First-principles data

Calculations on BaGe₂Br₆ in C2/m (in the PbGe₂Br₆ lattice) with DFT-HSE06 yield a calculated lowest direct band-gap energy E_dir of 3.337 eV.
With DFT-r2SCAN, we obtain for MoNiSn in P6₃/mmc an average volume per atom of 15.4 Å3/atom.
With PET-OMAD-S (machine-learned potential), we obtain for Ba₄Te₃O in Pm3̄m a B0 of 34 GPa.
Calculations on Pt₃Pd in I4/mmm ((001)-plane biaxial strain: +1.5%) with LDA (VWN) yield a density of states N(E) averaged over approximately EF ± 0.2 eV of 1.819 states/eV per atom and an average band velocity magnitude at EF of 2.977 10⁵ m/s.
When ScVO4 (I41/amd) is measured, the optical gap is 3.49 eV (77 K, lowest band of the luminescence excitation spectrum). With HISS+SOC, we obtain for ScVO4 in Cmcm a calculated band gap of 5.38 eV.
With DFT-PBEsol, we obtain for Rb₄HClBr₂ in P2/m (remark: doubtful) a directionally averaged hole effective mass (harmonic mean) of 4.032 m₀.
Calculations on AsFCl₂ in Cm (4.5 GPa) with rVV10 yield a length of lattice vector a of 5.690 Å, a b-axis length of 9.854 Å, a unit cell dimension c of 3.871 Å, a D_calc of 3.365 g/cm³, a mean NN distance of 2.051 Å and a shortest center-to-vertex distance in the Cl coordination polyhedron of 2.273 Å.
Calculations on Cs₂H₂FBr₃ in Fmm2 with vdW-DF3-opt2 yield an average volume per atom of 30.8 Å3/atom.